Calculated properties

Be1 Gd1 K1 Se3 (space group Cmcm, No. 63) by HSE06 => calculated smallest direct band-gap energy Eg,dir 3.03 eV
Pd2CuSn (space group Pmmn) by r2SCAN => ε2^inter(3 eV) 8.1, ε2^inter(5 eV) 6.6
Mn2Ru (space group P63/mmc) by r2SCAN => average net Bader charge per Mn atom 0.24 e, average net Bader charge per Ru atom -0.48 e
Ba4 Ca1 Sr8 (space group R-3m, No. 166) by r2SCAN => V/N 57.1 Å3/atom
Mg1 O5 Si1 Ti1 (space group P1, No. 1) by r2SCAN => minimum silicon–oxygen bond distance d_min 1.62 angstrom, minimum titanium–oxygen bond distance d_min 1.82 angstrom, minimum magnesium–oxygen bond distance d_min 1.99 angstrom
Ce4 Mo1 O10 (space group R-3m, No. 166) by r²SCAN+U => electron effective mass 20.00 m_e
C19H17BrO2 (space group P21, No. 4) by r²SCAN+rVV10 => n-type DOS effective mass 4.8 m_e, effective conduction band density of states (300 K) 2.6e+20 cm^-3, energy of the next conduction band above the lowest one 0.00 eV, hole effective mass mp* 39 m_e, mh* (DOS) 15 m_e, hole effective density of states (Nv) at room temperature 1.5e+21 cm^-3
Rh2 Sc1 Sn1 (space group P4/mmm, No. 123) by r2SCAN => ε2^inter(3 eV) 11, ε2^inter(5 eV) 12
CaNpS3 (space group Pnma), 237Np Mössbauer spectrum by r2SCAN => isomer shift (IS) at the Np site relative to NpAl2 -1 mm/s
C1 Fe1 Ga1 Mo1 (space group P-3m1, No. 164) by r2SCAN => V/N 12.0 Å3/atom
Ni1 Ta1 Zn1 (space group P-62m, No. 189) by r2SCAN => ε2^inter(0.5 eV) 35, ε2^inter(0.75 eV) 39, ε2^inter(1 eV) 33, ε2^inter(1.25 eV) 28, ε2^inter(1.5 eV) 26, ε2^inter(2 eV) 26
Ce3 In3 Ni1 Pt2 (space group P-62m, No. 189) by r2SCAN => calculated band gap 0.00 eV
Ba3 Ca4 Sr2 (space group C2/m, No. 12) by r2SCAN => formation energy 0.01 eV atom⁻¹
tetragonal spinel Cu2GeO4 by r2SCAN => electric field gradient Vzz at Cu -10.1 ×10²¹ V/m², asymmetry parameter η of the Cu EFG tensor 0.10, magnitude of the Cu quadrupole coupling constant 53.7 MHz, highest nuclear quadrupole resonance frequency of copper 26.9 MHz, electric field gradient Vzz at Ge 0.53 ×10²¹ V/m², asymmetry parameter η of the Ge EFG tensor 0.01
alpha′-europium orthosilicate by r²SCAN shifted to the HSE06 gap => refractive index in the long-wavelength limit 1.95, electronic contribution to the dielectric constant 3.81, real refractive index (589 nm) 2.05, long-wavelength refractive-index anisotropy 0.028, optical birefringence at 589 nm 0.039, photon energy at which the direct absorption coefficient reaches 1 μm⁻¹ 2.43 eV [measured: Eu2SiO4 (P21/c): refractive index = 1.893 (at 589 nm, middle principal value, 295 K, interference microscopy on immersed wedges)]
C8H7Br3N2O3 (space group P-1, No. 2) by r²SCAN+rVV10 shifted to the HSE06 gap => refractive index at 589 nm in a direction 24° from the b axis 1.58, 589 nm refractive index along an indicatrix axis inclined at 25° to a 1.87, refractive index at 589 nm at 19° to the c axis 1.91